| crystal | space group | case | theory | volume [Å³/atom] | expt. |
|---|---|---|---|---|---|
| AlBP2 | Pmn2_1 | - | PBE+D3 | 16 | - |
| ordered CdS0.5Te0.5 | R3m | - | PBEsol | 29 | - |
| PbSi3C2Ge2 | Cm | - | PBE | 17 | - |
| tungsten(VI) oxide | Pm-3m | -2% strain applied along the [110] axis | PBEsol | 14 | unstrained WO3 (P21/c): volume = 13.22 Å³/atom (diffraction) |
| ordered Hf0.5Ti0.5O2 | I-4m2 | at p = 15 GPa | PBE | 12 | - |
| SrHfO3 | P4/mbm | - | PET-OMAD-S (machine-learned potential) | 13 | - |
| InGa2P3 | P3m1 | -3.6% (11-20) biaxial strain | PET-OMAD-S (machine-learned potential) | 21 | - |
| ordered CuAl0.5Ga0.5O2 | P-3m1 | - | PBE | 11 | - |